Computed values

Calculations on nitrogen on the oxygen site (NO) (site 1 of 3) in B-Ta2O5 in C2/c (x_N = 5%) with HSE06@PBE yield a computed largest Eg near the Fermi energy of 2.197 eV, a computed energy gap between occupied and unoccupied states of 1.521 eV, a cell spin magnetic moment of 1 Bohr magnetons and a largest local spin magnetic moment μ_spin of 0.254 Bohr magnetons. Experimentally, undoped Ta2O5 (phase not stated) has a band gap of 4.2 eV (300 K).

With TASK, we obtain for nitrogen on the sulfur site (NS) (site 2 of 4) in SnPtS4 in P3m1 (x_N = 25%) (remark: doubtful: the moment doesn't fit the electron count, so bands are partly filled on this k-mesh) a computed largest Eg near the Fermi energy of 0.422 eV and a computed energy gap between occupied and unoccupied states of 0.000 eV.

Calculations on pyrargyrite (Ag3SbS3) with DFT (PBE) yield a computed largest Eg near the Fermi energy of 0.443 eV and a computed energy gap between occupied and unoccupied states of 0.443 eV. Measurements on Ag3SbS3 (R3c) find a band gap of 1.91 eV (single crystal, 300 K, optical absorption edge).

Calculations on erniggliite (Tl2As2SnS6) with r2SCAN meta-GGA yield a computed largest Eg near the Fermi energy of 1.261 eV and a computed energy gap between occupied and unoccupied states of 1.261 eV. Experimentally, Tl2As2SnS6 (P-3) has a band gap of 1.68 eV (powder, diffuse reflectance).

Calculations on 4H-SiC in P6_3mc with HSE06 hybrid DFT yield a computed largest Eg near the Fermi energy of 3.175 eV and a computed energy gap between occupied and unoccupied states of 3.175 eV. Experimentally, it has a band gap of 3.2 eV (4H, indirect).

Calculations on a neutral vacancy on the selenium sublattice (VSe) (site 1 of 2) in Cd3S2Se in P3m1 (36-atom host supercell) with HSE06 hybrid DFT yield a computed largest Eg near the Fermi energy of 1.729 eV.

Calculations on InGaAlAs3 in Pm with WC yield a computed largest Eg near the Fermi energy of 0.413 eV and a computed energy gap between occupied and unoccupied states of 0.413 eV.

Calculations on a neutral indium-on-gallium antisite (InGa) in ScInGaN3 in P3m1 (24-atom host supercell) with DFT (PBE) yield a computed largest Eg near the Fermi energy of 0.912 eV and a computed energy gap between occupied and unoccupied states of 0.912 eV.

With GFN1-xTB (tight binding), we obtain for arsenic on the sulfur site (AsS) in WS2 in P6_3/mmc (1-in-16 replacement) a computed largest Eg near the Fermi energy of 0.805 eV and a computed energy gap between occupied and unoccupied states of 0.000 eV. Measurements on undoped WS2 (P63/mmc) find a band gap of 1.3 eV (approximate).

Calculations on zinc on the gallium site (ZnGa) in ordered Ga0.5Al0.5As in Pmn2_1 (1-in-8 replacement) with AM05 yield a computed largest Eg near the Fermi energy of 0.997 eV and a computed energy gap between occupied and unoccupied states of 0.000 eV.

With DFT-LDA, we obtain for nitrogen on the selenium site (NSe) in ordered InSe0.25S0.75 in Pm (1-in-4 replacement) a computed largest Eg near the Fermi energy of 1.030 eV and a computed energy gap between occupied and unoccupied states of 0.000 eV.

Calculations on a neutral In vacancy (site 3 of 3) in In5GaP6 in P-4m2 (24-atom cell) with r2SCAN meta-GGA (remark: doubtful: the moment doesn't fit the electron count, so bands are partly filled on this k-mesh) yield a computed largest Eg near the Fermi energy of 0.703 eV and a computed energy gap between occupied and unoccupied states of 0.000 eV.

Calculations on alpha-LiAlO2 in R-3m ((0001) biaxial strain ε = -0.75% (a {111} plane of the underlying cubic structure)) with AM05 yield a computed largest Eg near the Fermi energy of 6.582 eV and a computed energy gap between occupied and unoccupied states of 6.582 eV.

With HSE06 hybrid DFT, we obtain for Cd5HgS5Se in P31m a computed largest Eg near the Fermi energy of 1.830 eV and a computed energy gap between occupied and unoccupied states of 1.830 eV.

With optB86b-vdW, we obtain for fluorine on the oxygen site (FO) (3-fold site) in monoclinic HfO2 (1-in-16 replacement) a computed largest Eg near the Fermi energy of 3.962 eV and a computed energy gap between occupied and unoccupied states of 0.000 eV. Measurements on undoped HfO2 (P21/c) find a band gap of 5.9 eV.

With HSE06+D3(BJ), we obtain for Zn substituting for Ga (4-fold site) in inverse spinel MgGa2O4 in Imma (1 in 16) a computed largest Eg near the Fermi energy of 3.944 eV, a computed energy gap between occupied and unoccupied states of 0.246 eV, a cell spin magnetic moment of 1 Bohr magnetons and a largest local spin magnetic moment μ_spin of 0.214 Bohr magnetons.